## BaZnOSe (Cmcm)
r2SCAN results
E_form: -2.01 eV atom⁻¹

## Rb3AgI4 (Cmmm)
r2SCAN results
CBM effective mass: 0.36 m_0

## HgMgC4N4S4 (I-4)
PBEsol results
εs: 5.2

## Sc4In2GaN7 (R3m)
PBEsol results
remark: doubtful
κL along the c axis at 300 K: 4.679 W/mK

## YScInN3 (Imm2)
r2SCAN results
E_form: -1.35 eV atom⁻¹

## WRuN (P2/m)
rVV10 results
theoretical energy band gap: 0.00 eV

## La3C2 (P-3m1)
MACE-MPA-0 (machine-learned potential) results
lowest q = 0 optical phonon frequency ν_opt (minus sign if imaginary): 47.12 cm⁻¹

## Ni9CuAg2 (C2/m)
PBEsol+DMFT results
largest long-lived d-shell local moment in the paramagnetic state: 0.358 μB
largest instantaneous d-electron local moment: 1.043 μB
mass enhancement m*/m: 2.522

## CsRbHCl (R3m)
PET-OMat-S (machine-learned potential) results
E_form: -1.13 eV atom⁻¹

## HfS2 (hafnium disulfide) (Pca21)
PBEsol results
remark: without LO-TO splitting
ω_max(Γ): 380 cm⁻¹
experiment: HfS2 (P-3m1): highest zone-centre phonon = 338 cm⁻¹ (Raman at room temperature)

## Na2ThSb2 (P-3m1)
r2SCAN+D3(BJ)-ATM+SOC results
E_form: -0.82 eV atom⁻¹

## BaMgO2 (P4/nmm)
PBEsol results
lowest q = 0 optical phonon frequency ν_opt (minus sign if imaginary): 80.34 cm⁻¹
⟨ε∞⟩: 4.050
static refractive index n(0) averaged over directions: 2.013
optical anisotropy Δn (ne − no): 0.068

## GeSi11 (P-4m2)
GFN1-xTB (tight binding) results
lowest q = 0 optical phonon frequency ν_opt (minus sign if imaginary): 75.14 cm⁻¹

## SrCaNi2C2 (Fmmm)
PBEsol results
average DOS within approximately ±0.4 eV of the Fermi level: 0.452 states/eV per atom
G_Hill: 41.33 GPa
E_Hill: 108.5 GPa
maximum phonon frequency at Γ (simulation cell): 816.0 cm⁻¹
enthalpy of mixing ΔH_mix from the P42/mmc end members CaNiC and SrNiC: 10.36 meV atom⁻¹
Hill-averaged Poisson ratio: 0.313

## SrCaSn2O6 (Pmc21), keeping the SrCaPb2O6 lattice
HSE06 results
theoretical energy band gap: 2.76 eV

## Li2Be2PBi (P4mm)
r2SCAN results
theoretical energy band gap: 0.71 eV

## ZnGa2SnO6 (P-3m1)
PET-MAD-S 1.6+D3(BJ) (machine-learned potential) results
V/N: 11.7 Å³ per atom

## InB4NP4 (R3m)
HSE06 results
CBM effective mass: 0.37 m_0

## BaSrZr2O6 (I-42m)
r2SCAN results
V/N: 14.4 Å³ per atom

## WPt (Pmma)
TM results
mean Fermi speed: 4.025 10⁵ m/s

## As2S2Se (R3m)
rev-vdW-DF2 results
theoretical lowest direct band-gap energy E_dir: 0.609 eV

## AlB2-type titanium diboride (P6/mmm), under biaxial strain of -1.2% in the (10-10) plane
r2SCAN results
remark: without LO-TO splitting
ω_max(Γ): 924 cm⁻¹

## Y2PtN2 (I4/mmm)
HSE06 results
remark: doubtful: it includes the strain energy of another functional's geometry
E_form: -1.56 eV atom⁻¹

## L12-ordered CoPt3, under biaxial strain of -3% in the (001) plane
r2SCAN results
average DOS within approximately ±0.2 eV of the Fermi level: 0.798 states/eV per atom
mean Fermi speed: 4.171 10⁵ m/s
spin polarisation near the Fermi level: -11.46 %
maximum local spin moment: 2.251 μB
E_strain: 30.09 meV atom⁻¹
avg. in-plane stress (+ = tension): -11.60 GPa
experiment: unstrained CoPt3 (Pm-3m): ordered moment = 1.64 μB (for Co, polarized neutron diffraction)

## Al2PSb (P3m1), uniaxially strained by -1.5% along [11-20]
HSE06 results
theoretical lowest direct band-gap energy E_dir: 0.871 eV

## ZnLa2VO6 (R-3)
PET-OMat-S (machine-learned potential) results
remark: without LO-TO splitting
ω_max(Γ): 663 cm⁻¹

## L12 TaRh3
PET-OMat-S (machine-learned potential) results
lowest q = 0 optical phonon frequency ν_opt (minus sign if imaginary): 124.3 cm⁻¹

## 2H-silver aluminate, under biaxial strain of +0.75% in the (11-20) plane
PBEsol results
εs: 10.8

## Sc3MnPb2 (P-3m1)
HSE06 results
average DOS within approximately ±0.4 eV of the Fermi level: 0.522 states/eV per atom
spin polarisation near the Fermi level: -46.68 %
maximum phonon frequency at Γ (simulation cell): 202.8 cm⁻¹
maximum local spin moment: 4.448 μB

## CaLa2Se4 (Fd-3m)
HSE06 results
theoretical energy band gap: 3.10 eV

## AlB2N3 (Cm), uniaxially strained by -2% along [100]
SCAN+rVV10 results
E_strain: 3.067 meV atom⁻¹
tension-positive uniaxial stress: -5.389 GPa

## Mg3Cd2Se5 (I-4m2)
PBEsol results
remark: without LO-TO splitting
ω_max(Γ): 315 cm⁻¹